formula	symmetry	method	volume per atom [Å^3/atom]	experiment
Cu3Au-type SnNi3	-	TPSS	12.6	volume = 13.03 Å³/atom (diffraction)
hexagonal AuEuGe	P-6m2	DFT (PBEsol)	21.7	AuEuGe (Imm2): volume = 22.27 Å³/atom (diffraction)